| Crystal | Symmetry | System | Method | Remark | Result | lab value |
|---|---|---|---|---|---|---|
| CuAlO$_{2}$ | Pna2$_{1}$ | - | DFT (r2SCAN) | - | lowest zone-center optical phonon frequency (negative if imaginary) 63.88 cm-1 | - |
| Ir$_{4}$NiSi$_{2}$ | R$\bar{3}$m | - | hybrid DFT (HSE06) | without LO-TO splitting | highest phonon wavenumber at q = 0 (without LO–TO splitting) 366 cm-1 | - |
| Sn$_{2}$HfGeP$_{4}$ | Cm | - | DFT-PBEsol | - | directional harmonic mean hole mass ⟨1/m$_{h}$*⟩⁻¹ 0.600 m_0 | - |
| CdIr2Sn2 | P-3m1 | +3% biaxial strain in the (0001) plane | DFT (r2SCAN) | - | average volume per atom 20.0 Å3/atom | - |
| Te$_{3}$SeO$_{8}$ | C2 | pressurized to 8 GPa | HSEsol | - | theoretical bandgap energy 4.25 eV | - |
| WC-type NbN | P$\bar{6}$m2 | -3% (10$\bar{1}$0) biaxial strain, out-of-plane dimension fixed | DFT-PBEsol | - | theoretical bandgap energy 0.00 eV | unstrained NbN (Fm-3m): band gap = 0 eV (a metal, no gap) |
| LuNbAl$_{4}$ | F$\bar{4}$3m | - | DFT-PBEsol | - | lattice constant a 7.426 Å; ρ$_{calc}$ 6.096 g cm⁻³; ⟨d$_{NN}$⟩ 2.772 Å | - |
| ordered Mg$_{0.5}$Zn$_{0.5}$KH$_{2}$F | I4/mmm | - | hybrid DFT (HSE06) | - | heat of formation -1.14 eV atom⁻¹ | - |